Simulation summary

PBE predicts that RuPdGe (space group P4/nmm) (+3% biaxial strain in the (001) plane, other dimensions held) has a mean distance to the nearest neighbour of 2.524 Å, a shortest distance from Ge to its first shell of neighbours of 2.518 Å and a longest distance from Ge to its first shell of neighbours of 2.881 Å.

r2SCAN gives a two-dimensional structure of In2TeSe (in-plane ε_xx = ε_yy = +1%) an electron affinity of 3.78 eV.

PBEsol gives SrCaMn2Bi4 (space group P4mm, No. 99) (remark: not the ground state; doubtful) a density of states within about 0.2 eV of the Fermi level of 0.698 states/eV per atom.

PBEsol predicts that L10 CuNi (remark: doubtful) has a density of states within about 0.2 eV of the Fermi level of 1.133 states/eV per atom.

PBE+D3(BJ) gives Hf3ZrSe8 (space group P2/m, No. 10) ((100) plane strained biaxially by -0.75%) (remark: doubtful: the gap is so narrow that the bands may be crossed or inverted) a calculated smallest direct gap of 0.349 eV.

PBEsol predicts that MnFe5 (space group P2/m, No. 10) ((010) plane strained biaxially by -1%) has a lattice constant a of 2.377 Å, a lattice constant b of 3.971 Å, a lattice constant c of 6.762 Å, a density of 8.695 g/cm³, a mean distance to the nearest neighbour of 2.375 Å and a shortest distance from Mn to its first shell of neighbours of 2.377 Å.

PBE predicts that ErCo2Zn2 (space group P4/nmm) has a lattice constant a of 3.739 Å and a lattice constant c of 11.30 Å.

PBE gives LiTlBr2 (space group P4/mmm, No. 123) a lattice constant a of 3.761 Å, a lattice constant c of 23.50 Å, a density of 5.561 g/cm³ and a mean distance to the nearest neighbour of 3.275 Å.

PET-OMat-S (machine-learned potential) predicts that LiMnPO4 (space group Pnma) (+1.5% uniaxial strain along [001]) (remark: not the ground state) has a volume of 11.2 Å³ per atom. In experiments on unstrained LiMnPO4 (Pnma), the volume is 10.81 Å³/atom (diffraction).

r²SCAN+rVV10 predicts that rhombohedral boron subnitride B13N2 (external pressure of 4 GPa) has a density of states within about 0.4 eV of the Fermi level of 0.177 states/eV per atom.

PBE gives Mn2Ir3Pt3B2 (space group P4mm, No. 99) a magnetic moment of 0.98 μB per atom.

vdW-DF-cx gives ZrS2 (space group P-3m1, No. 164) an elastic constant C33 of 45.28 GPa and an elastic constant C44 of 14.87 GPa.

PBE0@PBE gives HfZrO4 (space group Pc, No. 7) a calculated smallest direct gap of 6.942 eV.

r2SCAN gives cubic K3Bi (space group Fm-3m, No. 225) a volume of 39.8 Å³ per atom. Experiment gives K3Bi (P63/mmc) a volume of 45.17 Å³/atom (diffraction).

PBE gives CrTiZrN3 (space group Imm2, No. 44) (+2% biaxial strain parallel to (001), zero out-of-plane strain) a magnetic moment of 0.38 μB per atom.

r2SCAN predicts that hcp Zn (space group P63/mmc) has a volume of 14.3 Å³ per atom. In experiments on Zn (P63/mmc), the volume is 15.21 Å³/atom (diffraction).

PBEsol gives Li2O (space group Fm-3m) (+3.6% biaxial strain in the (001) plane, other dimensions held) a static dielectric constant of 8.6. Experimentally, Li2O (Fm-3m) has a static permittivity of 8.06 (by infrared reflectivity, on a single crystal).

PBEsol gives MoNbN2 (space group P3m1) (at 10 GPa) a density of states within about 0.4 eV of the Fermi level of 0.565 states/eV per atom.

optB88-vdW gives CuZnO2 (space group P-4m2, No. 115) a calculated band gap of 0.00 eV.

PET-OMat-S (machine-learned potential) gives PbSiGe2 (space group P-4m2, No. 115) (remark: without LO-TO splitting) a highest zone-center phonon of 331 cm⁻¹.

MACE-MPA-0 (machine-learned potential) gives PrYAl4 (space group F-43m) (+2% biaxial strain in the (001) plane) an energy relative to the unstrained cell of 7.596 meV/atom and a mean in-plane stress, positive in tension of 2.814 GPa.

PBEsol predicts that WZ InP (-0.8% [1-100] uniaxial strain) has an energy relative to the unstrained cell of 0.440 meV/atom and a uniaxial stress, positive in tension of -0.705 GPa.

PBE gives CdZn3Se4 (space group P3m1, No. 156) a calculated smallest direct gap of 0.759 eV. As measured, CdZn3Se4 (alloy, F-43m) has a band gap of 2.46 eV (film, 15 K, photoluminescence).

PBEsol predicts that ZrSiC2 (space group P3m1, No. 156) ((0001) plane strained biaxially by -1.6%) has a lowest optical phonon at the zone centre (negative if imaginary) of -49.02 cm⁻¹.